crystal  symmetry  case  experiment  functional  remark  result
YAg2Al3  P6/mmm  -  -  HSE  -  electronic density of states near the Fermi level (within about 0.2 eV) 0.235 states/eV per atom; GH 60.86 GPa; VRH Young's modulus 149.6 GPa; c11 167.0 GPa; c12 51.55 GPa; c13 50.37 GPa
SrCaSF2  P4/mmm  (2+2) SL  -  GGA-PBEsol  -  me* 0.63 m_0
ruthenium  -  uniaxial strain ε = +2% along [1-100]  -  GGA-PBEsol  doubtful: the k-mesh, or the interpolation on it, may be too coarse  lowest ω_opt(Γ) (< 0 if imaginary) 196.9 cm⁻¹
Co4Si3Ge5  P-43m  -  -  SG4  -  electronic density of states near the Fermi level (within about 0.4 eV) 0.449 states/eV per atom; CoSi2–CoGe2 mixing energy (Fm-3m endmembers as reference) 38.40 meV/atom
ZrNbAlC  P6_3mc  -  -  HSE  -  electronic density of states near the Fermi level (within about 0.2 eV) 0.264 states/eV per atom
seleninyl fluoride  P2_1/m  at p = 1 GPa  SeOF2 (Pca21) at ambient pressure: volume = 16.44 Å³/atom (diffraction)  PBEsol+D3  doubtful: it relaxed to a cell whose proportions differ from the given one's by over 8%  V/N 13.7 Å3/atom
ordered In0.25Ga0.5Al0.25As0.25Sb0.75  Cm  -  -  TASK  -  orientationally averaged effective hole mass (harmonic average) 0.132 m_0
indium phosphate  F-43m  -  InPO4 (Cmcm): volume = 11.75 Å³/atom (diffraction)  r²SCAN  -  V/N 22.3 Å3/atom
NaCaLuH6  P-6  at 2.5 GPa  -  Hartree-Fock  without LO-TO splitting  highest-frequency Γ mode without LO–TO splitting 1341 cm⁻¹
InAl2GaBAs5  Cm  (001) in-plane biaxial strain of +1%  -  MACE-MPA-0 (machine-learned potential)  -  total energy per atom referenced to zero strain 1.347 meV/atom; ⟨σ∥⟩ (tension positive) 0.950 GPa
TaRuSi  Cmcm  -  -  r²SCAN+rVV10  -  electronic density of states near the Fermi level (within about 0.2 eV) 0.559 states/eV per atom
NbAgCo4  F-43m  -  -  PBEsol+DMFT  -  maximum long-time d-shell magnetic moment in the paramagnetic phase 0.438 μ_B; instantaneous d-shell moment (maximum over sites) 1.758 μ_B; quasi-particle mass in units of the bare band mass 1.745
V8Au  I4/mmm  (001) in-plane biaxial strain of -1%  -  r²SCAN  -  ε⊥ (normal to the (001) plane) 1.095 %
BGaAlP3  P3m1  -  -  SCAN+rVV10  -  orientationally averaged effective hole mass (harmonic average) 0.297 m_0
MgBe3Se4  P6_3mc  -  -  r²SCAN  -  formation energy from the elements -1.02 eV atom⁻¹
full-Heusler MnCo2Ge  -  uniaxial strain ε = -0.8% along [111]  -  OFR2  -  V/N 11.3 Å3/atom
Sc4Al3N7  R3m  -  -  GGA-PBEsol  -  lowest ω_opt(Γ) (< 0 if imaginary) 98.70 cm⁻¹; κl,avg (300 K) 17.96 W/m-K; phonon thermal conductivity perpendicular to the c-axis at 300 K 18.77 W/m-K; lattice thermal conductivity κL along c at 300 K 16.35 W/m-K; directionally averaged lattice thermal conductivity at 300 K without isotope scattering 17.96 W/m-K
Ca2OTe  I-42d  -  -  TM  -  V/N 24.0 Å3/atom
MgSiAsP  I2_12_12_1  -  -  SCAN+rVV10  doubtful: it includes the strain energy of another functional's geometry  MgSiP2–MgSiAs2 mixing energy (I-42d endmembers as reference) 5.094 meV/atom
NaLi2F3  Immm  -  -  r²SCAN+SOC  -  formation energy from the elements -3.05 eV atom⁻¹
magnesium sesquicarbide  C2/m  -  -  WC  without LO-TO splitting  highest-frequency Γ mode without LO–TO splitting 1726 cm⁻¹
ordered CsSr0.5Ca0.5Cl3  Fm-3m  -  -  GGA-PBEsol  -  me* 0.39 m_0
BeZnTe2  P-4m2  uniaxial strain ε = +0.75% along [001]  -  DSH  -  calculated electronic band gap 2.78 eV
LiNbO3-type zinc metatitanate  R3c  uniaxial strain ε = -4.5% along [0001]  -  r²SCAN+D3(BJ)-ATM  -  lowest ω_opt(Γ) (< 0 if imaginary) 129.6 cm⁻¹; average ε∞ 5.698; zero-frequency electronic refractive index (directional average) 2.387; signed birefringence (nε − nω) -0.175